Calculated properties

| crystal | symmetry | system | theory | remark | result | lab value |
|---|---|---|---|---|---|---|
| CsCl-type AlSc | - | indium-for-aluminum substitution (In_Al), 1 in 16 | r2SCAN+SOC | doubtful: it includes the strain energy of another functional's geometry | substitutional energy 0.10 eV | - |
| AlGaMgO4 | Imma | neutral magnesium-site vacancy (V_Mg), 28-atom cell, from the pure elements | GGA-PBEsol | doubtful | defect formation enthalpy ΔHf 8.91 eV | - |
| InGaAl5PAs6 | Cm | - | PET-OMAD-S (machine-learned potential) | - | polycrystalline longitudinal sound velocity 5.253 km s⁻¹; isotropic aggregate VS 2.916 km s⁻¹; Debye characteristic temperature from elastic data 339.3 K | - |
| wurtzite GaN | P63mc | (10-10) surface, 11.0 Å film | LAK | - | CBM depth below vacuum 3.77 eV | electron affinity = 4.06 eV ((10-10) face, scanning tunnelling spectroscopy in vacuum) |
| W3Te2S4 | - | sheet | r²SCAN | - | CBM depth below vacuum 3.68 eV | - |
| α-tantalum hemicarbide | - | vanadium-for-tantalum substitution, 1 in 18 | GGA-PBEsol | - | lattice constant a 3.085 Å; cell parameter along the c axis 4.910 Å; mean distance between the dopant and its 3 nearest neighbours 2.091 Å; volumetric strain based on volume per atom -1.020 % | - |
| GaIn3Se4 | P3m1 | tellurium-for-selenium substitution (Te_Se) (site 4 of 4), 1 in 16 | SevenNet-l3i5+D3(BJ) (machine-learned potential) | - | substitutional energy 0.47 eV | - |
| hexagonal lanthana | - | - | PBE+D3 | - | cell volume per atom 16.4 Å^3/atom | La2O3 (Ia-3): volume = 18.62 Å³/atom (diffraction) |
| PdTeSe | P3m1 | P substituting for Se, 1 in 9 | GGA-PBE | - | density of states within about 0.4 eV of the Fermi energy 0.443 states/eV per atom | - |
| Sn6Ge3Si5 | P1 | Bi substituting for Sn (site 5 of 6), 1 in 12 | GGA-PBE | - | substitutional energy 0.54 eV | - |
| Al2B2PN3 | P3m1 | - | PET-OMat-S (machine-learned potential) | - | elastic stiffness c44 67.31 GPa; ω_max(Γ) of the simulation cell 1072 1/cm | - |
| (11-20)-oriented MgTe2Zn surface | P3m1 | 8.8 Å film | PBE+D3(BJ) | - | theoretical minimum direct band gap 2.301 eV | - |
| HZO | Pmmn | - | r²SCAN | - | lattice constant a 3.582 Å; lattice parameter b 3.582 Å; cell parameter along the c axis 10.40 Å; density 8.307 g/cc; average nearest-neighbor distance 2.064 Å; min. internuclear distance 2.057 Å | - |
| Mo3N4W | P-3m1 | neutral nitrogen-site vacancy (V_N) (next to 3 Mo and 3 W), 32-atom cell, from the pure elements | GGA-PBEsol | - | defect formation enthalpy ΔHf 1.51 eV | - |
| Co3FeNi6Ru2 | Cm | - | AM05 | - | density of states within about 0.4 eV of the Fermi energy 1.411 states/eV per atom; spin polarisation near the Fermi level -30.42 %; highest spin magnetic moment among all atomic sites 2.263 μ_B | - |
| CNTaW | Pmm2 | - | GGA-PBEsol | - | lattice constant a 2.847 Å; lattice parameter b 2.921 Å; cell parameter along the c axis 5.052 Å | - |
| high quartz (silicon dioxide) | - | - | r²SCAN | - | cell volume per atom 13.7 Å^3/atom | volume = 13.23 Å³/atom (diffraction) |
| (11-20)-oriented AlCNbTi surface | P-6m2 | 4.6 Å film | MACE-MPA-0 (machine-learned potential) | - | E_surf 2.36 J/m^2 | - |
| Sn2GeSiO8 | P2/m | neutral Sn vacancy, 48-atom cell, from the pure elements | PBE+D3(BJ) | doubtful: it includes the strain energy of another functional's geometry | defect formation enthalpy ΔHf 10.63 eV | - |
| Cd5S4Se | Cm | As substituting for S (site 1 of 4), 1 in 12 | r2SCAN+rVV10 | doubtful: the moment doesn't fit the electron count, so bands are partly filled on this k-mesh | net spin magnetization integrated over the cell 0.556 μ_B; highest spin magnetic moment among all atomic sites 0.121 μ_B | - |
| SnGeSeTe | Pmc21 | - | GLLB-SC | - | theoretical band-gap energy 0.80 eV | - |
| (0001)-oriented hcp zinc surface | - | 12.0 Å film | GGA-PBEsol | - | average nearest-neighbor distance 2.612 Å; extent of the slab's atomic coordinates along the surface normal 9.383 Å; min. internuclear distance 2.612 Å | - |
| Hf2S3Se5Sn2 | Cm | two-dimensional structure, 2 layers | rev-vdW-DF2 | - | theoretical band-gap energy 0.82 eV | - |
| Al3As3Ga2P2 | Imm2 | - | PBE+D3(BJ) | doubtful: it includes the strain energy of another functional's geometry | formation energy from the elements -0.42 eV per atom | - |
| TiVO4 | P-421m | neutral O vacancy (next to 2 Ti and 1 V), 24-atom cell, from the pure elements | GGA-PBEsol | - | defect formation enthalpy ΔHf 3.89 eV | - |
| (100)-oriented GeNiPdSi surface | Pmn21 | 6.9 Å film | GGA-PBE | - | theoretical band-gap energy 0.00 eV | - |
| C54 TiGe2 | Fddd | (001) surface, 13.2 Å film | GGA-PBEsol | doubtful: it includes the strain energy of another functional's geometry | E_surf 1.78 J/m^2 | - |
| InCu3O2 | R-3m | - | GGA-PBEsol | - | cell volume per atom 15.4 Å^3/atom | - |
| (001)-oriented B11 CuTi surface | - | 17.5 Å film | DFT-LDA | doubtful: it includes the strain energy of another functional's geometry | E_surf 2.85 J/m^2 | - |
| As4Ga3In | P-4m2 | neutral gallium-site vacancy (V_Ga) (site 2 of 2), 32-atom cell, from the pure elements | DFT-LDA | - | defect formation enthalpy ΔHf 3.17 eV | - |
| (11-20)-oriented zinc silicon nitride surface | R3m | 4.6 Å film | GGA-PBEsol | - | ionization potential 5.61 eV | - |
| monoclinic zirconium dioxide | - | neutral oxygen-site vacancy (V_O) (3-fold site), 24-atom cell, Zr-rich | GGA-PBE | - | defect formation enthalpy ΔHf 0.94 eV | - |